First-principles data

## Na2CaCu3O6 [P-1]
DFT-r2SCAN results
energy above competing phases: 19 meV/atom

## CoMnS2 [P6_3mc]
DFT-r2SCAN results
magnetisation: 0.00 T
lead of parallel spins over the best other order: -214 meV per magnetic atom

## LiMnP2O7 [P2_1]
r²SCAN+U results
largest atomic moment: 3.36 μB
magnetisation: 0.36 T
lead of parallel spins over the best other order: 2 meV per magnetic atom

## Na2Ti3Cl8 [R3m]
DFT-PBE results
formation energy: -1.6 eV per atom

## Lu3InB [Pm-3m]
DFT-r2SCAN results
formation energy: -0.4 eV per atom

## LaCoAsH [P4/nmm]
DFT-r2SCAN results
density: 7.05 g/cm³

## Fe5NiPt2 [P-4m2]
DFT-r2SCAN results
volume: 13 Å³ per atom

## Cd2Mn3O8 [C2/m]
PBE+U results
volume: 12 Å³ per atom
experimental value: volume 11.22 Å³/atom (diffraction)

## Ca3Fe2O6 [I4/mmm]
r²SCAN+U results
magnetic moment: 0.0 μB per atom

## TcBr3 [C2/c]
r²SCAN+rVV10 results
magnetic moment: 0.5 μB per atom

## NaRhS2 [P6_3/mmc]
r²SCAN+rVV10 results
volume: 18 Å³ per atom

## YZrNS2 [Fddd]
DFT-r2SCAN results
formation energy: -2.0 eV per atom

## Mg3NiO4 [C2/c]
r²SCAN+U results
largest atomic moment: 1.69 μB
magnetisation: 0.00 T
lead of parallel spins over the best other order: -2 meV per magnetic atom

## GdPtGe2 [Immm]
DFT-r2SCAN results
largest atomic moment: 7.11 μB
magnetisation: 0.00 T
size of the spin polarisation at Fermi level: 0.0 %
lead of parallel spins over the best other order: -8 meV per magnetic atom

## TiFe2P2 [Pnma]
DFT-r2SCAN results
shear modulus: 130 GPa
Young's modulus: 325 GPa

## BiCoO3 (bismuth cobaltite) [Pbcm]
r²SCAN+U results
volume: 13 Å³ per atom